compound  space group  system  method  remark  result  measured
barium ditelluride  I4/mcm  under biaxial strain of -1% in the (001) plane  GGA-PBE  doubtful: the gap is so narrow that the bands may be inverted  hole effective mass (harmonic mean over directions) 0.360 m_0  -
HfTaO4  P-4m2  -  GGA-PBE  -  calculated density 10.66 g/cc; ⟨dNN⟩ 2.064 Å; lattice parameter a 3.589 Å; c-axis lattice parameter 5.123 Å; average nearest-neighbor distance at the 4-coordinate Ta site 2.052 Å  -
ordered AlSe0.75S0.25  P-6m2  -  PET-MAD-S 1.6+D3(BJ) (machine-learned potential)  -  shear modulus (VRH average) 18.50 GPa; Young's modulus (Voigt–Reuss–Hill average) 46.54 GPa; elastic constant C11 104.9 GPa; elastic constant C12 29.33 GPa; elastic constant C13 9.28 GPa; elastic constant C33 33.56 GPa  -
Ga3P2As  Imm2  at the lattice parameters of In3P2As  PET-MAD-S 1.6 (machine-learned potential)  -  shear modulus (VRH average) 33.78 GPa; Young's modulus (Voigt–Reuss–Hill average) 68.81 GPa; νH 0.019; polycrystalline longitudinal elastic wave velocity vl 4.373 km/s; transverse wave speed cT in a polycrystalline solid 3.062 km/s; Debye temperature from elastic constants 331.7 K  -
manganese(II) bromide  C2/m  under biaxial strain of +1.6% in the (001) plane  r²SCAN+rVV10  doubtful  effective mass of electrons 1.76 m_0  -
MoAl  Cmmm  -  rev-vdW-DF2  -  lowest zone-centre optic mode frequency (negative when imaginary) 66.66 cm^-1  -
Tl3Cl2Br  P-6m2  -  GGA-PBE  -  hole effective mass (harmonic mean over directions) 0.464 m_0; shear modulus (VRH average) 5.42 GPa; Young's modulus (Voigt–Reuss–Hill average) 14.73 GPa; elastic constant C11 20.78 GPa; elastic constant C12 14.01 GPa  -
Ba2TiSnO6  Amm2  uniaxial strain ∥ [001]: +1%  GGA-PBE  -  calculated band-gap energy 1.93 eV  -
BiTaAs2Cl2  P-6m2  -  PBE+D3(BJ)  -  lattice parameter a 3.141 Å; c-axis lattice parameter 15.04 Å; calculated density 7.892 g/cc; ⟨dNN⟩ 2.843 Å  -
CrNbS2O10  P4  -  GGA-PBEsol  -  lattice parameter a 6.435 Å; c-axis lattice parameter 3.818 Å; calculated density 3.876 g/cc; ⟨dNN⟩ 1.583 Å  -
SiO2  I41/amd  -  PBE+D3(BJ)  -  energy per atom referenced to the P3221 structure 59.22 meV per atom  -
tetragonal PbTiO3  P4mm  +2.4% uniaxial strain along [110]  GGA-PBEsol  doubtful; without LO-TO splitting  highest optical phonon frequency at Γ 620 cm^-1  unstrained PbTiO3 (tetragonal, P4mm): highest zone-centre phonon 794 cm⁻¹ (single crystal, A1(LO3) mode, Raman)
RbKBrI  P4/mmm  -  GGA-PBE  without LO-TO splitting  highest optical phonon frequency at Γ 102 cm^-1  -
beta-TaNO  P2_1/c  uniaxial strain ∥ [001]: -1.2%  PET-OMAD-S (machine-learned potential)  -  volume 10.5 Å³/atom  unstrained TaNO (P21/c): volume 10.76 Å³/atom (diffraction)
FeGeSi  Ima2  shear strain of +1.8% between the [001] and [100] directions  GGA-PBE  -  calculated band-gap energy 0.00 eV  -
PZT 50/50  Pmm2  -  GGA-PBE  -  volume 14.4 Å³/atom  -